DFT results

1. CdYO2Br (P21/m): MACE-MPA-0 (machine-learned potential) V/N 22 Å^3/atom
2. fcc Ni: DFT-PBE V/N 11 Å^3/atom [expt.: volume = 10.94 Å³/atom (293 K, diffraction)]